Simulation summary

Hf₄PtSi₃ (space group Pm) / MACE-MPA-0 (machine-learned potential) / VRH shear modulus G: 77.58 GPa / aggregate Young's modulus Y (VRH): 199.3 GPa
antifluorite Mg₂Si / DFT (PBEsol) / VRH shear modulus G: 46.16 GPa / aggregate Young's modulus Y (VRH): 108.8 GPa / single-crystal elastic constant C11: 119.0 GPa / single-crystal elastic constant C12: 24.91 GPa / single-crystal elastic constant C44: 45.58 GPa / Voigt-Reuss-Hill Poisson ratio ν_VRH: 0.178 [observed: shear modulus = 47.6 GPa (single crystal, isotropic average of measured single-crystal elastic constants), Young's modulus = 120 GPa (antifluorite), C11 = 121 GPa (300 K), C12 = 22 GPa (300 K), C44 = 46 GPa, Poisson's ratio = 0.18]
AsGa₅P₂Sb₂ (space group Cm) / SevenNet-0 (machine-learned potential) / VRH shear modulus G: 21.93 GPa / aggregate Young's modulus Y (VRH): 57.93 GPa / Voigt-Reuss-Hill Poisson ratio ν_VRH: 0.321 / empirical Vickers hardness estimate: 3.311 GPa / polycrystalline longitudinal elastic wave velocity v_l: 4.100 km s⁻¹ / transverse wave speed c_T in a polycrystalline solid: 2.106 km s⁻¹
Cu₂HgZr (space group Fm3̄m) / MACE-MPA-0 (machine-learned potential) / VRH shear modulus G: 48.42 GPa / aggregate Young's modulus Y (VRH): 128.0 GPa / single-crystal elastic constant C11: 150.6 GPa / single-crystal elastic constant C12: 104.6 GPa / single-crystal elastic constant C44: 79.25 GPa / Voigt-Reuss-Hill Poisson ratio ν_VRH: 0.322
GeC (space group P3m1) / DFT-LDA / VRH shear modulus G: 169.7 GPa / aggregate Young's modulus Y (VRH): 395.9 GPa / single-crystal elastic constant C11: 447.8 GPa / single-crystal elastic constant C12: 92.69 GPa / single-crystal elastic constant C13: 51.74 GPa
Ni₂O₆RuSc (space group R3) / PET-OMat-S (machine-learned potential) (remark: not the ground state) / VRH shear modulus G: 74.85 GPa / aggregate Young's modulus Y (VRH): 196.0 GPa / single-crystal elastic constant C11: 271.2 GPa / single-crystal elastic constant C12: 131.3 GPa / single-crystal elastic constant C13: 123.1 GPa / single-crystal elastic constant C33: 247.5 GPa
Hf₃N₆Ti₂W (space group Pm) / PET-OMat-S (machine-learned potential) / VRH shear modulus G: 133.0 GPa / aggregate Young's modulus Y (VRH): 342.1 GPa / Voigt-Reuss-Hill Poisson ratio ν_VRH: 0.286 / polycrystalline longitudinal elastic wave velocity v_l: 6.199 km s⁻¹ / transverse wave speed c_T in a polycrystalline solid: 3.394 km s⁻¹ / θ_D from the mean sound velocity: 510.2 K
HfS₆TiZr (space group P3m1) / MACE-MPA-0 (machine-learned potential) / VRH shear modulus G: 53.34 GPa / aggregate Young's modulus Y (VRH): 134.6 GPa / single-crystal elastic constant C11: 254.4 GPa / single-crystal elastic constant C12: 54.49 GPa / single-crystal elastic constant C13: 22.83 GPa / single-crystal elastic constant C33: 165.8 GPa
ScInAlN3 (space group P-3m1), P-3m1 order with 17% unlike pairs / PET-OMAD-S (machine-learned potential) / VRH shear modulus G: 130.0 GPa / aggregate Young's modulus Y (VRH): 320.8 GPa / single-crystal elastic constant C11: 391.8 GPa / single-crystal elastic constant C12: 123.6 GPa / single-crystal elastic constant C13: 86.22 GPa / single-crystal elastic constant C33: 434.7 GPa
BrMg₂P (space group R3m), with the lattice vectors of Mg₂PI / vdW-DF-cx / VRH shear modulus G: 7.10 GPa / aggregate Young's modulus Y (VRH): 17.64 GPa / single-crystal elastic constant C11: 53.98 GPa / single-crystal elastic constant C12: 26.90 GPa / single-crystal elastic constant C13: 2.42 GPa
Ca₂In₂O₅ (space group C2/c) / SevenNet-l3i5 (machine-learned potential) / VRH shear modulus G: 44.23 GPa / aggregate Young's modulus Y (VRH): 115.8 GPa / ΔE (vs. Ima2 phase): 86.04 meV per atom / Voigt-Reuss-Hill Poisson ratio ν_VRH: 0.309 / polycrystalline longitudinal elastic wave velocity v_l: 5.624 km s⁻¹ / transverse wave speed c_T in a polycrystalline solid: 2.955 km s⁻¹
AuPdTa₆ (space group Pm3̄) / EAM (force field) / VRH shear modulus G: 48.85 GPa / aggregate Young's modulus Y (VRH): 134.2 GPa / single-crystal elastic constant C11: 294.1 GPa / single-crystal elastic constant C12: 118.8 GPa / single-crystal elastic constant C44: 32.33 GPa
TaNb2WP4 (space group R3m) / PET-OMAD-S (machine-learned potential) / VRH shear modulus G: 56.14 GPa / aggregate Young's modulus Y (VRH): 152.3 GPa / single-crystal elastic constant C11: 244.3 GPa / single-crystal elastic constant C12: 176.6 GPa / single-crystal elastic constant C13: 121.2 GPa / single-crystal elastic constant C33: 271.1 GPa
Cu (space group Fm-3m) / SevenNet-l3i5 (machine-learned potential) / VRH shear modulus G: 40.25 GPa / aggregate Young's modulus Y (VRH): 111.1 GPa / single-crystal elastic constant C11: 182.5 GPa / single-crystal elastic constant C12: 141.7 GPa / single-crystal elastic constant C44: 63.25 GPa / Voigt-Reuss-Hill Poisson ratio ν_VRH: 0.381 [observed: shear modulus = 48.3 GPa (fcc), Young's modulus = 123 GPa (fcc), C11 = 168 GPa (single crystal, 300 K), C12 = 121.4 GPa (A1, single crystal, 298 K, adiabatic), C44 = 75.4 GPa (fcc), Poisson's ratio = 0.35 (annealed)]
FeS2 (space group Pnnm), on the lattice of FeSe2 / DFT (PBEsol) / VRH shear modulus G: 77.86 GPa / aggregate Young's modulus Y (VRH): 157.2 GPa / Voigt-Reuss-Hill Poisson ratio ν_VRH: 0.009 / polycrystalline longitudinal elastic wave velocity v_l: 6.138 km s⁻¹ / transverse wave speed c_T in a polycrystalline solid: 4.320 km s⁻¹ [observed: unstrained FeS2 (Pa-3): longitudinal speed of sound = 7.865 km/s (295 K, Voigt-Reuss-Hill average of measured elastic constants); unstrained FeS2 (pyrite, Pa-3): shear modulus = 125.7 GPa (single crystal, 298 K), Young's modulus = 299.9 GPa, Poisson's ratio = 0.15 (isotropic polycrystalline average), transverse speed of sound = 5.18 km/s]
hexagonal WO3 (space group P6/mmm) / r2SCAN meta-GGA / VRH shear modulus G: 121.9 GPa / aggregate Young's modulus Y (VRH): 302.6 GPa / single-crystal elastic constant C11: 405.2 GPa / single-crystal elastic constant C12: 96.66 GPa / single-crystal elastic constant C13: 38.03 GPa / single-crystal elastic constant C33: 609.3 GPa
In3PAs2 (space group P3m1) / PET-OMAD-S (machine-learned potential) / VRH shear modulus G: 26.76 GPa / aggregate Young's modulus Y (VRH): 69.23 GPa / single-crystal elastic constant C11: 98.35 GPa / single-crystal elastic constant C12: 38.02 GPa / single-crystal elastic constant C13: 31.24 GPa / single-crystal elastic constant C33: 105.4 GPa
Al₂CoMo (space group P4/mmm) / MACE-MPA-0 (machine-learned potential) / VRH shear modulus G: 67.73 GPa / aggregate Young's modulus Y (VRH): 179.6 GPa / single-crystal elastic constant C11: 254.4 GPa / single-crystal elastic constant C12: 133.8 GPa / single-crystal elastic constant C13: 143.4 GPa / single-crystal elastic constant C33: 202.4 GPa
Cu₂In₂SSe₃ (space group C2) / PET-MAD-S 1.6 (machine-learned potential) / VRH shear modulus G: 21.86 GPa / aggregate Young's modulus Y (VRH): 58.52 GPa
LiO₆Pb₂Re (space group Fm3̄m) / MACE-MPA-0 (machine-learned potential) / VRH shear modulus G: 25.39 GPa / aggregate Young's modulus Y (VRH): 68.79 GPa / single-crystal elastic constant C11: 99.40 GPa / single-crystal elastic constant C12: 68.78 GPa / single-crystal elastic constant C44: 35.62 GPa / Voigt-Reuss-Hill Poisson ratio ν_VRH: 0.355
GeI₂P₂Zn₂ (space group C2) / PET-OMat-S+D3(BJ) (machine-learned potential) / VRH shear modulus G: 17.63 GPa / aggregate Young's modulus Y (VRH): 44.47 GPa / Voigt-Reuss-Hill Poisson ratio ν_VRH: 0.261 / polycrystalline longitudinal elastic wave velocity v_l: 3.399 km s⁻¹ / transverse wave speed c_T in a polycrystalline solid: 1.934 km s⁻¹ / θ_D from the mean sound velocity: 215.7 K
ClMg₂P (space group P3m1) / PET-MAD-S 1.6 (machine-learned potential) / VRH shear modulus G: 21.25 GPa / aggregate Young's modulus Y (VRH): 56.36 GPa / single-crystal elastic constant C11: 98.01 GPa / single-crystal elastic constant C12: 37.15 GPa / single-crystal elastic constant C13: 26.49 GPa / single-crystal elastic constant C33: 109.5 GPa
Fe₃NRh (space group Pm3̄m) / PET-OMat-S (machine-learned potential) / VRH shear modulus G: 48.16 GPa / aggregate Young's modulus Y (VRH): 129.3 GPa / single-crystal elastic constant C11: 236.2 GPa / single-crystal elastic constant C12: 87.39 GPa / single-crystal elastic constant C44: 35.74 GPa / Voigt-Reuss-Hill Poisson ratio ν_VRH: 0.343
SbZn₃ (space group Pm3̄m) / PET-OMAD-S (machine-learned potential) / VRH shear modulus G: 3.21 GPa / aggregate Young's modulus Y (VRH): 9.52 GPa / single-crystal elastic constant C11: 96.96 GPa / single-crystal elastic constant C12: 78.63 GPa / single-crystal elastic constant C44: 1.30 GPa / Voigt-Reuss-Hill Poisson ratio ν_VRH: 0.481
AsIn₂N (space group P4̄m2) / SevenNet-l3i5 (machine-learned potential) / VRH shear modulus G: 20.55 GPa / aggregate Young's modulus Y (VRH): 56.45 GPa / single-crystal elastic constant C11: 102.3 GPa / single-crystal elastic constant C12: 53.57 GPa / single-crystal elastic constant C13: 65.30 GPa / single-crystal elastic constant C33: 97.81 GPa
monoclinic InSe (space group C2/m) / PBE+D3(BJ) / VRH shear modulus G: 18.73 GPa / aggregate Young's modulus Y (VRH): 47.33 GPa / ΔE (vs. R3m phase): -2.03 meV per atom / Voigt-Reuss-Hill Poisson ratio ν_VRH: 0.263
CdMg₂S₄Sn (space group P4/mmm) / MACE-MPA-0 (machine-learned potential) / VRH shear modulus G: 27.99 GPa / aggregate Young's modulus Y (VRH): 73.08 GPa / single-crystal elastic constant C11: 101.3 GPa / single-crystal elastic constant C12: 45.14 GPa / single-crystal elastic constant C13: 40.91 GPa / single-crystal elastic constant C33: 107.6 GPa
C₂K₂Pd (space group P3̄m1) / r2SCAN meta-GGA / VRH shear modulus G: 16.20 GPa / aggregate Young's modulus Y (VRH): 42.48 GPa / single-crystal elastic constant C11: 39.92 GPa / single-crystal elastic constant C12: 18.45 GPa / single-crystal elastic constant C13: 11.41 GPa
zinc-blende CHf / PET-MAD-S 1.6 (machine-learned potential) / VRH shear modulus G: 52.09 GPa / aggregate Young's modulus Y (VRH): 139.8 GPa / single-crystal elastic constant C11: 190.4 GPa / single-crystal elastic constant C12: 126.4 GPa / single-crystal elastic constant C44: 72.26 GPa [observed: CHf (B1 NaCl, Fm-3m): shear modulus = 195 GPa (298 K); CHf (rock salt, Fm-3m): Young's modulus = 424 GPa]
B₂NP (space group P3m1) / DFT (PBEsol) / VRH shear modulus G: 191.3 GPa / aggregate Young's modulus Y (VRH): 446.0 GPa / single-crystal elastic constant C11: 462.0 GPa / single-crystal elastic constant C12: 91.16 GPa / single-crystal elastic constant C13: 62.35 GPa / single-crystal elastic constant C33: 664.7 GPa
MgSbSe3 (space group R-3) / PET-OMAD-S+D3(BJ) (machine-learned potential) / VRH shear modulus G: 21.77 GPa / aggregate Young's modulus Y (VRH): 54.52 GPa / single-crystal elastic constant C11: 83.63 GPa / single-crystal elastic constant C12: 17.94 GPa / single-crystal elastic constant C13: 18.50 GPa / single-crystal elastic constant C33: 57.57 GPa
Ga₄NSb₃ (space group P4̄3m) / PET-MAD-S 1.6 (machine-learned potential) / VRH shear modulus G: 30.67 GPa / aggregate Young's modulus Y (VRH): 79.12 GPa / single-crystal elastic constant C11: 93.21 GPa / single-crystal elastic constant C12: 47.57 GPa / single-crystal elastic constant C44: 37.38 GPa